First-principles data

## NiAl (space group Pmmn), on the lattice of NiSi
RPBE results
calculated energy gap: 0.00 eV
observed: unstrained NiAl (CsCl structure, Pm-3m): band gap 0 eV (metallic, no gap)

## demicheleite-(Br) (bismuth thiobromide), +2.25% strain applied along the [010] axis
LDA results
calculated energy gap: 1.65 eV
observed: unstrained BiSBr (SbSI type, Pnma): band gap 1.88 eV

## Pb$_3$Zr$_2$TiO$_9$ (space group #6)
HSE06 results
calculated energy gap: 3.97 eV

## Hf$_3$ZrN$_4$ (space group #12), -1% (010) biaxial strain
PBE results
calculated energy gap: 0.00 eV

## BeSnP2 (space group I-42d)
HSEsol results
calculated energy gap: 1.48 eV

## Li$_2$ClBr (space group #166), shear strain of +2.25% between the [1-100] and [0001] directions
LDA results
calculated energy gap: 5.16 eV

## TiTaNbC3 (space group I4mm), +1% uniaxial strain along [110]
r²SCAN results
calculated energy gap: 0.00 eV

## ilmenite sodium metaniobate
HSE06@PBE results
calculated energy gap: 6.05 eV
observed: NaNbO3 (Pbcm): band gap 3.48 eV

## Zr3Si3N8 (space group R3)
HSE06@PBE results
calculated energy gap: 3.79 eV

## ZrSnS$_4$ (space group #10)
HSE06 results
calculated energy gap: 0.48 eV

## monoclinic caustic soda (space group #11)
GW (G₀W₀@PBE) results
calculated energy gap: 5.93 eV

## rutile SnO2 (space group P42/mnm)
rSCAN results
calculated energy gap: 1.76 eV
observed: band gap 3.6 eV (bulk)

## MgPbO$_2$ (space group #38), -1.5% (010) biaxial strain
TPSS results
calculated energy gap: 0.55 eV

## LiBiO2 (space group P4mm)
vdW-DF2 results
calculated energy gap: 1.61 eV

## Cs$_2$OsBr$_6$ (space group #225)
HSEsol results
calculated energy gap: 0.00 eV

## Pt$_4$GeSi (space group #187), at 6 GPa
PBEsol results
calculated energy gap: 0.00 eV

## BaHfTi$_2$O$_7$ (space group #74), at 12 GPa
r2SCAN+rVV10 results
calculated energy gap: 3.10 eV

## WMoS$_4$, atomically thin sheet, uniaxial strain ε$_{yy}$ = +1%, y in-plane and ⊥ shortest lattice vector
PBE+SOC results
calculated energy gap: 0.00 eV

## Sr2TiMoO6 (space group I4/m), +2% biaxial strain in the (110) plane, other dimensions held
HSE06 results
calculated energy gap: 0.00 eV

## Ge$_3$Si$_3$N$_8$ (space group #9), ε$_{biax}$ = -1.5% in the (100) plane, all other strains zero
HSE06@PBE results
calculated energy gap: 5.17 eV

## TaSbO5 (space group I4mm)
LDA results
calculated energy gap: 1.94 eV

## zinc tin diarsenide (space group #160)
LDA results
calculated energy gap: 0.00 eV
observed: ZnSnAs2 (I-42d): band gap 0.7 eV (polycrystal, thermal gap from Arrhenius slope of high-temperature conductivity)

## BaAlBO$_3$F$_2$ (space group #190)
HSE06@PBE results
calculated energy gap: 8.29 eV
observed: optical gap 7.52 eV (UV absorption edge)

## LuPb2AsO6 (space group P4/mmm), at 20 GPa
r²SCAN results
calculated energy gap: 0.00 eV